First-principles data

| Crystal | Space group | Case | Method | Remark | Result | lab value |
|---|---|---|---|---|---|---|
| MgCd2Zn3O6 | C222 | +1% biaxial strain in the (010) plane | PET-MAD-S 1.6 (machine-learned potential) | - | volume 13.2 Å³/atom | - |
| trigonal Ga2AlP3 | P3m1 | uniaxial strain ε = +1% along [0001] | PBEsol | - | energy relative to the unstrained cell 0.913 meV/atom; uniaxial stress, positive in tension 1.540 GPa | - |
| orthorhombic Sr2PdO3 | Immm | (100) biaxial strain, ε_∥ = +1.5%, ε_⊥ = 0 | PBE | - | mean distance to the nearest neighbour 2.223 Å; shortest distance from O to its first shell of neighbours 2.047 Å; longest distance from O to its first shell of neighbours 2.082 Å | - |
| tetragonal Mg4MnO5 | I4/mmm | (001) biaxial strain, ε_∥ = +2%, ε_⊥ = 0 | MACE-MPA-0 (machine-learned potential) | - | energy relative to the unstrained cell 8.053 meV/atom; mean in-plane stress, positive in tension 6.094 GPa | - |
| trigonal ordered In0.5Ga0.5P | P3m1 | uniaxial strain ε = +1.6% along [0001] | PBE0@PBE | - | theoretical band gap 2.30 eV | In0.5Ga0.5P (phase not stated): band gap = 1.83 eV (p-type layer in tandem cell) |
| ordered Sn0.5Ge0.5Se | - | free-standing 2D crystal, strained +2% along both in-plane axes | HSE06 | - | theoretical band gap 1.55 eV | - |
| NbW7 | P2/m | - | PBEsol | - | volume 15.9 Å³/atom | - |
| TiOF2 | P4/mmm | at 6 GPa | LDA | - | lattice constant a 3.802 Å; lattice constant c 3.614 Å; density 3.238 g/cm³; mean distance to the nearest neighbour 1.854 Å; shortest distance from O to its first shell of neighbours 1.807 Å; longest distance from O to its first shell of neighbours 1.807 Å | TiOF2 (cubic, Pm-3m) at ambient pressure: density = 3.09 g/cm³ (X-ray diffraction) |
| hexagonal Ni4ZnPb | P-6m2 | - | PBE | - | energy of formation 0.11 eV/atom | - |
| trigonal ZrMoN2 | P-3m1 | - | PBEsol | - | lattice constant a 2.937 Å; lattice constant c 5.811 Å; density 8.231 g/cm³; mean distance to the nearest neighbour 2.207 Å | - |
| trigonal Co3PdCu2 | P3m1 | - | r2SCAN | - | net moment 0.97 μB/atom | - |
| orthorhombic ordered Hf0.25Zr0.75Se2 | Cmmm | - | MACE-MPA-0 (machine-learned potential) | - | energy of formation -1.05 eV/atom | - |
| orthorhombic SrCaAsI | Pmm2 | -0.5% equibiaxial strain in (001) | LAK | - | hole mass (harmonic mean over directions) 0.935 m_e | - |
| SnGe | Pmm2 | -3% uniaxial strain along [010], other dimensions held | SevenNet-l3i5 (machine-learned potential) | - | energy relative to the unstrained cell 6.329 meV/atom; uniaxial stress, positive in tension -2.369 GPa | - |
| tetragonal Tc2Al | I4/mmm | uniaxial strain ε = -2.25% along [001] | PBEsol | - | lowest optical phonon at the zone centre (negative if imaginary) 273.6 cm⁻¹ | - |
| As2Se3 | - | free-standing 2D crystal, uniaxial ε = -1.2% along the shortest lattice translation | LDA | - | theoretical band gap 0.78 eV | - |
| Ni4GeSi3 | R3 | -1.2% biaxial strain in the (0001) plane | r2SCAN | - | strain normal to the (0001) plane 1.287 % | - |
| SiSn | P63mc | - | GW (G₀W₀@PBE) | - | theoretical band gap 0.57 eV | - |
| hexagonal HfFe6Ge6 | P6/mmm | - | PBEsol | - | density of states within about 0.4 eV of the Fermi level 0.891 states/eV per atom; spin polarisation near the Fermi level -24.32 %; largest spin moment on one atom 1.843 μB | ordered moment = 1.9 μB (for Fe, at a low temperature, by neutron diffraction, on a powder) |
| natroxalate (NaCO2) | - | - | GLLB-SC | - | theoretical smallest direct gap 5.758 eV | - |
| CoSi | Pmmn | - | PBEsol | - | volume 10.9 Å³/atom | - |
| rhombohedral SrAg4PSb | R3m | - | PBEsol | - | lattice constant a 4.549 Å; lattice constant c 24.39 Å; density 7.656 g/cm³; mean distance to the nearest neighbour 2.736 Å; shortest distance from Sr to its first shell of neighbours 3.170 Å; longest distance from Sr to its first shell of neighbours 3.807 Å | - |
| Au2BiSbS4 | Cc | - | PBE+D4 | - | hole mass (harmonic mean over directions) 0.643 m_e | - |
| cubic AuGa3 | Pm-3n | under 2.5 GPa | PBE | doubtful | density of states within about 0.2 eV of the Fermi level 0.426 states/eV per atom | - |